DFT results

Q: What does r²SCAN give for Zn4S2SeTe (P3m1) (+2% uniaxial deformation along [0001])?
A: The volume is 23 Å³/atom.

Q: What does MACE-MPA-0 (machine-learned potential) give for Ba2InO3Br (P4/nmm)?
A: The volume is 21 Å³/atom.

Task: estimate the MS-B86bl result for the Ta-Ag compound Ta3Ag (Pm-3n).
Answer: volume 18 Å³/atom

Q: What does r2SCAN+SOC give for molybdenum nitride (MoN) (P6_3/mmc) (+2.4% uniaxial deformation along [1-100])?
A: The volume is 10 Å³/atom.
When unstrained MoN (P63mc) is measured, the volume is 10.01 Å³/atom (diffraction).

Task: estimate the r2SCAN+D3(BJ) result for SbAs5S3Se6 (Cm) (-1.5% uniaxial deformation along [100]).
Answer: volume 23 Å³/atom

Q: What does GGA-PBEsol give for the Rh-Pt-Cu-Al compound RhPtCu2Al2 (Fmm2)?
A: The volume is 14 Å³/atom.

Q: What does rigid-ion Morse (force field) give for barium calcium aluminum oxide (BaCaAl4O8) (Pm)?
A: The volume is 11 Å³/atom.

Task: estimate the optPBE-vdW result for cesium calcium zinc sulfide (Cs2CaZn2S4) (C2/m).
Answer: volume 27 Å³/atom